With HSE06, we obtain for Bi2O2Te (bismuth oxytelluride) in I4/mmm (ε_[001] = +1%, uniaxial) a mean atomic volume of 20.2 Å³/atom.
Calculations on the strontium indium nitride SrInN in P4/nmm with PBEsol yield a compression modulus of 66 GPa.
Calculations on intermetallic Ba2ZnCd in P4/mmm with HSE06 (remark: without LO-TO splitting) yield an ω_max(Γ) of 91 cm^-1.
With HSE06, we obtain for Li2MgBrCl3 in Amm2 a computed band gap E_g of 6.36 eV.
Calculations on the cadmium magnesium zinc telluride CdMgZnTe3 in Cc with PBEsol yield a computed band gap E_g of 1.35 eV.
Calculations on the indium titanium oxide In2Ti2O7 in C2/m (biaxially strained by -2% in the (001) plane) with PBEsol yield a wavenumber of the lowest-lying optical phonon at the Brillouin zone centre (negative if imaginary) of 89.81 cm^-1.
Calculations on the lithium cadmium tin sulfide Li2CdSnS4 in I-42m with PET-OMAD-S (machine-learned potential) yield an elastic tensor component C44 of 19.30 GPa, a polycrystalline Poisson's ratio ν (Hill average) of 0.324, a longitudinal wave velocity of the polycrystalline aggregate of 4.173 km s⁻¹, a v_t (polycrystal) of 2.131 km s⁻¹ and an elastic Debye temperature θ_D of 252.9 K.
Calculations on NaYAs2O7 in C2 (ε_[100] = -2%, uniaxial) with PBEsol yield a wavenumber of the lowest-lying optical phonon at the Brillouin zone centre (negative if imaginary) of 38.25 cm^-1, an average electronic part of the relative permittivity of 3.137 and a n_avg (long-wavelength limit, mean over directions) of 1.771.
Calculations on TaFeCoSi in F-43m with r²SCAN yield a magnetization M of 0.50 μB per atom.
Calculations on the scandium gallium aluminum nitride ScGaAl2N4 in Pmm2 (biaxially strained by +3% in the (001) plane) with HSE06 yield a computed band gap E_g of 3.78 eV.
With LDA, we obtain for intermetallic SrIrZn2 in R3m (biaxially strained by -3% in the (0001) plane) a computed band gap E_g of 0.00 eV.
With SCAN+rVV10, we obtain for Ir3InAl2 in P4/mmm a mean atomic volume of 14.1 Å³/atom.
With optB88-vdW, we obtain for the cobalt iridium germanide CoIrGe2 in Pmn2_1 a computed band gap E_g of 0.00 eV.
With PBEsol, we obtain for the calcium lanthanum iron carbide CaLaFe2C2 in Imma a density of electronic states g(E) within roughly 0.4 eV on either side of the Fermi level of 0.875 states/eV per atom, a Hill-averaged shear modulus G_H of 37.42 GPa, a Hill-averaged Young's modulus of 94.63 GPa, a highest Γ-point phonon frequency of the simulation cell of 596.9 cm^-1, a mixing enthalpy with respect to P4/nmm CaFeC and P4/nmm LaFeC of 18.46 meV atom⁻¹ and a polycrystalline Poisson's ratio ν (Hill average) of 0.264.
With HSE06, we obtain for HfZrSi2O8 in I-4 (biaxially strained by +1.2% in the (001) plane) a computed lowest direct bandgap of 6.195 eV.
Calculations on BaSiF6 (barium fluorosilicate) in R-3m with r2SCAN+SOC yield a mean atomic volume of 13.1 Å³/atom. In experiments on it, the volume is 13.08 Å³/atom (diffraction).